Simulation summary

HISS gives the PtNi3Al6 (11-20) surface (P3m1, No. 156) (film 6.1 angstroms in thickness) (remark: doubtful) an electronic DOS in a window of about ±0.2 eV centered on the Fermi energy of 0.351 states/eV per atom.
HSE06 gives Ba at the K position in K2TaNbO6 (Imm2, No. 44) (substituted fraction x = 1/8) a calculated widest band gap in the vicinity of the Fermi level of 3.221 eV and a calculated HOMO-LUMO energy gap ΔEHL of 0.000 eV. Measurements on undoped KTa0.5Nb0.5O3 (alloy) find a band gap of 3.6 eV.
PBEsol gives the BaAg2Al2 (100) surface (I4/mmm, No. 139) (film 8.9 angstroms in thickness) an E_vac − EF of 3.3 eV.
PBEsol predicts that the AgInS2 (100) surface (Pna21, No. 33) (film 14.0 angstroms in thickness) has an IP of 5.7 eV.
r2SCAN+rVV10 gives the Li3SbNi2O6 (010) surface (C2/m, No. 12) (film 8.9 angstroms in thickness) an IP of 5.3 eV.
r2SCAN predicts that Ni3Sb (Pm-3m, No. 221) has a mean atomic volume of 13 Å³ per atom. Experiment gives Ni3Sb (Pmmn) a volume of 13.02 Å³/atom (diffraction).
HSE06 predicts that pyrite-type ZnO2 has a calculated widest band gap in the vicinity of the Fermi level of 4.540 eV and a calculated HOMO-LUMO energy gap ΔEHL of 4.540 eV. As measured, ZnO2 (Pa-3) has a band gap of 4.6 eV (nanostructure, optical absorption).
LDA gives In at the Sn position (site 3 of 3) in NbSn3S7Se (P3m1, No. 156) (substituted fraction x = 1/9) (remark: doubtful: it includes the strain energy of another functional's geometry) a substitution energy of 0.7 eV.
r2SCAN predicts that the Sn3Si6C (010) surface (Imm2, No. 44) (film 5.9 angstroms in thickness) (remark: doubtful) has an E_vac − EF of 4.7 eV.
PBEsol gives Sn substituting for P (site 1 of 2) in Cu3P2O8 (R3) (1 in 4) (remark: not the ground state) a total magnetic moment per cell of 3 μ_B and a largest local spin magnetic moment μ_spin of 0.568 μ_B.
PBEsol gives a neutral vacant Y site (6-fold site) in MgY2S4 (Cmc21, No. 36) (supercell size: 28 atoms) an average nearest-neighbor outward relaxation at the defect site of 0.007 Å and a largest host-atom relaxation distance of 0.163 Å.
r2SCAN predicts that Pb at the Ga position in In2Ga2PAs3 (P-4m2, No. 115) (substituted fraction x = 1/8) has a cell parameter a of 4.166 Å, a length of lattice vector c of 11.79 Å, an average of the 4 shortest interatomic distances from the doping site of 2.757 Å and a ΔV_atom/V_atom of 2.830 %.
rev-vdW-DF2 predicts that ZrSe3 (P21/m, No. 11) has a mean atomic volume of 24 Å³ per atom. In the lab, it shows a volume of 23.89 Å³/atom (diffraction).
r2SCAN predicts that Ti3NbIr4Co4 (Imm2, No. 44) has a heat of formation of -0.5 eV/atom.
r2SCAN predicts that the MnFeSi (10-10) surface (P-62m, No. 189) (film 21.8 angstroms in thickness) has a magnetic moment per atom of 1.7 Bohr magnetons per atom.
vdW-DF predicts that a neutral Cu interstitial in Hf4TaSe10 (C2/m) (30-atom cell, from the pure elements) (remark: doubtful: it includes the strain energy of another functional's geometry) has a formation energy E_f of 1.2 eV.
PBEsol gives the SrAu2Ga2Sn (11-20) surface (P-3m1, No. 164) (film 9.0 angstroms in thickness) an E_vac − EF of 3.8 eV.
WC gives the Hf2NbGa (110) surface (P4/mmm, No. 123) (film 12.1 angstroms in thickness) (remark: doubtful: it includes the strain energy of another functional's geometry) a specific surface energy of 2.0 J/m².
r2SCAN predicts that the MgPd2Zn (110) surface (P4/mmm, No. 123) (film 8.3 angstroms in thickness) has a mean NN distance of 2.627 Å, a slab thickness between the outermost nuclei of 6.640 Å and a shortest nearest-neighbor distance of 2.568 Å.
r2SCAN+SOC gives neutral antisite Al on the Rh sublattice in Hf2RhAl3 (R-3m, No. 166) (supercell size: 24 atoms) an electronic DOS in a window of about ±0.4 eV centered on the Fermi energy of 0.653 states/eV per atom.
BEEF-vdW predicts that neutral antisite Pd on the Pt sublattice (site 3 of 5) in WPt14Pd (P4/mmm, No. 123) (pure-element reservoirs, 32-atom supercell) has a formation energy E_f of 0.0 eV.
BEEF-vdW predicts that HfZr3Ni2Ge2Si2 (Cm, No. 8) (remark: doubtful: it includes the strain energy of another functional's geometry) has a mixing energy relative to Hf2NiGeSi and Zr2NiGeSi in the C2/m structure of 4.750 meV atom⁻¹.
r2SCAN predicts that TiP4 (Cmmm, No. 65) has a Debye characteristic temperature from elastic data of 572.2 K.
optB86b-vdW gives a neutral P vacancy (site 2 of 2) in Al7P2As3Sb2 (R3m) (56-atom cell, from the pure elements) (remark: doubtful: it includes the strain energy of another functional's geometry) a formation energy E_f of 3.0 eV.